DFT results

r2SCAN meta-GGA gives tetragonal Ca1 Ga1 In6 [P4/mmm] an average Bader charge of Ca of 1.32 e, an average Bader charge of In of -0.20 e and an average Bader charge of Ga of -0.14 e.

r2SCAN meta-GGA gives orthorhombic Sc2 Zn7 [Cmcm] an average Bader charge of Sc of 1.48 e and an average Bader charge of Zn of -0.42 e.

r2SCAN+rVV10 gives Tl3Ho2ScSe6 [C2/m] (remark: 4f levels left out) a computed band-gap energy of 1.20 eV.

r2SCAN+U gives iseite (Mn2Mo3O8) a maximum spin moment within an atomic sphere of 4.17 Bohr magnetons, an average spin splitting in the highest 1 eV of occupied states of 0.007 eV, an avg. spin splitting (CBM to CBM + 1 eV) of 0.002 eV and an energy of the most stable non-altermagnetic spin configuration with respect to the most stable altermagnetic one of 0.0 meV per magnetic atom. In the lab, Mn2Mo3O8 (P63mc) shows an ordered moment of 4.3 μB (for Mn, 4.2 K, neutron powder diffraction).

r2SCAN meta-GGA gives Zr4C2S [R-3m] a resistivity × MFP, worst axis of 139 ×10⁻¹⁶ Ω m² and a transport spin polarisation of 19 %.

r2SCAN+rVV10 predicts that rhombohedral Br6 K2 Pb1 Sn1 [R3] has an average volume per atom of 36.6 Å3/atom.

r2SCAN+rVV10 shifted to the HSE06 gap predicts that tetragonal Br5 Cl1 Cs2 Th1 [I4mm] has an ordinary refractive index at 589 nm of 1.84 and a refractive index nc at 589 nm of 1.82.

r2SCAN meta-GGA gives Li5OsO6 [C2/m] an elastic constant C44 of 57.5 GPa, an elastic constant C55 of 59.3 GPa, an elastic constant C66 of 79.7 GPa, an elastic constant C15 of 23.5 GPa, an elastic constant C25 of -10.9 GPa and an elastic constant C35 of 4.0 GPa.

r2SCAN+rVV10 predicts that Ba6S5 [C2/m] has a bulk modulus K of 36 GPa.

r2SCAN+rVV10 predicts that triclinic C17H13ClO6 [P-1] has a formation energy relative to the convex hull of 214 meV per atom, a crystal binding energy relative to isolated atoms of 5.21 eV/atom and a density ρ of 1.71 g/cm3.

r2SCAN meta-GGA gives Mg3Ag2Sn [P4/mmm] an E_form of -0.15 eV/atom.

r2SCAN+rVV10 predicts that In4SnS7 [Pmn21] has a n(S 3p) per atom summed over filled states of 4.7 and a band center ε_3p − E_VBM of occupied S states of -1.98 eV.

r2SCAN meta-GGA predicts that ScTa6C3S6 [C2/m] has a wavelength of the reflectance dip of 470 nm and a reflectance at the dip of 30 %.

r2SCAN meta-GGA gives orthorhombic La6 Ni3 Sn14 [Pmm2] an average Bader volume of La of 23.8 Å^3, an average Bader volume of Ni of 16.4 Å^3 and an average Bader volume of Sn of 28.6 Å^3.

r2SCAN+rVV10 gives Cs4P2Se9 [C2/c] an elastic constant C11 of 26.4 GPa, an elastic constant C12 of 12.0 GPa, an elastic constant C13 of 9.7 GPa, an elastic constant C22 of 20.4 GPa, an elastic constant C23 of 8.0 GPa and an elastic constant C33 of 28.3 GPa.

r2SCAN meta-GGA predicts that monoclinic Au5 Ca4 Zn2 [P2/m] has a main component Vzz of the EFG tensor at Zn of 5.76 ×10²¹ V/m², an electric field gradient asymmetry η at the zinc nucleus of 0.21, an unsigned quadrupole coupling constant (QCC) of Zn of 17.0 MHz and a position of the highest-frequency peak in the zinc NQR spectrum of 5.06 MHz.